Simulation summary

Within r2SCAN+D4, PtS2 in R-3m is found to have an elastic shear modulus of 25 GPa and a modulus of elasticity of 65 GPa. The (001) surface of KPdSn3 in I4mm was studied in PET-MAD, on structures that it relaxed and DFT didn't (remark: on the first side of (001), C next to Pd, O to K, Pd and Sn), where its MLIP activation barrier E_a for CO2 dissociation from the gas phase at MLIP-optimized geometries equals 0.75 eV, its activation energy for CO2* dissociation (ML potential energies and geometries) equals 1.55 eV, its transition-state energy for CO2 dissociation (MLIP energies and geometries) equals 0.75 eV and its CO2 dissociation final-state energy E_FS (adjacent fragments, ML potential energies and geometries) equals 0.33 eV. Within r2SCAN+rVV10, Ag13Ga2 in P-1 is found to have an elongation of the equilibrium crystal shape of 1, a Wulff shape flatness of 1.01, an average surface energy of the equilibrium crystal shape of 1.20 J/m², a formation energy at a particle size of 5 nm of 0.159 eV atom⁻¹ and a Wadell sphericity of the Wulff polyhedron of 0.94. Within r2SCAN meta-GGA, ordered Ta0.25Nb0.75C in Cmmm is found to have a V/N of 11.2 Å^3/atom. YIn7Al24P32 in P-43m was studied in r2SCANh, where its formation energy from the elements equals -0.68 eV atom⁻¹. A neutral Cd vacancy in Cd3In2Se6 in R3 was studied in r2SCAN+rVV10, where its change in net magnetic moment per vacancy equals 0.00 μ_B. Within r2SCAN+rVV10, against HSE06's band edges, a Cu atom occupying a Mg lattice site in Mg2CdSeS2 in Cmc21 is found to have a Cu defect level depth (deepest level) of 1.59 eV, a donor energy level below the bottom of the conduction band of 2.99 eV and an E_A − E_V for Cu of 1.59 eV. Within r2SCAN meta-GGA, ZrTi2Ge in Cmcm is found to have a V/N of 18.1 Å^3/atom. The (100) surface of Y12Cu5Bi in Immm was studied in r2SCAN meta-GGA, where its E_surf equals 1.04 J/m². Within r2SCAN meta-GGA, TiTa2N in P4/nmm is found to have an elastic shear modulus of 77 GPa and a modulus of elasticity of 207 GPa. Within DD-r2SCANH with spin-orbit coupling, ordered Ga0.25Al0.75N in Pm is found to have a calculated energy band gap of 5.84 eV. Experimentally, Ga0.25Al0.75N (alloy, P63mc) has a band gap of 5.2 eV (film, doped, 295 K, photoluminescence). Ba4CoO6 in R-3c was studied in r2SCAN+rVV10, where its bulk elastic modulus equals 90 GPa. Within r2SCAN+rVV10, Hg2Ge2As3P in C2 is found to have a total magnetic moment per atom of 0.00 Bohr magnetons per atom. KLiZnTe2 in I-4m2 was studied in r2SCAN meta-GGA, where its formation energy from the elements equals -1.01 eV atom⁻¹. Within r2SCAN meta-GGA, NaWO2(AsO4) in Pna21 is found to have a theoretical density of 5.61 g/cm3, a formation energy with respect to competing phases of 69 meV per atom and a cohesive energy E_c of 5.09 eV atom⁻¹. Within r2SCAN+rVV10, Cs4TlBi3 in P21/c is found to have a total magnetic moment per atom of 0.00 Bohr magnetons per atom. Within r2SCAN meta-GGA, KCu7P16 in P1 is found to have a r2SCAN high-frequency relative permittivity of 12.93. Within r2SCAN meta-GGA, La6Sn3O2 in Cmmm is found to have a formation energy from the elements of -1.58 eV atom⁻¹. Within r2SCAN meta-GGA, V12RhGe3 in Pmmm is found to have a formation energy from the elements of -0.37 eV atom⁻¹. Sc3AsTe2 in C2/m was studied in r2SCAN+rVV10, where its formation energy from the elements equals -1.46 eV atom⁻¹. BaSrNi in P21/m was studied in r2SCAN+rVV10, where its site magnetic moment (max.) equals 0.37 μ_B, its spontaneous magnetization equals 0.00 T, its Fermi-level spin polarization magnitude equals 0.00 % and its lowest energy among non-FM spin configurations, referenced to FM equals -26 meV per magnetic atom. Within the RPA on parting layers (on PBEsol's orbitals, with r2SCAN+D4's spacing and relaxation), LiH2SeI in Pmma is found to have a RPA interlayer binding energy of 16.8 meV/Å². Pt5TlP in P4/mmm was studied in r2SCAN meta-GGA, where its total magnetic moment per atom equals 0.00 Bohr magnetons per atom. Within r2SCAN meta-GGA, Li2Ni2H5 in P4/mmm is found to have a V/N of 6.8 Å^3/atom.